Formula; Symmetry; Case; Method; Theoretical band gap [eV]; lab value
chalcostibite copper antimony disulfide; Pnma; -2.4% (100) biaxial strain; N12-SX; 1.45; unstrained CuSbS2 (Pnma): band gap 1.4 eV (powder, diffuse reflectance)
Sr2ScAlO6; Fm-3m; in the unit cell of Sr2TiAlO6; HSE06 hybrid DFT; 0.00; -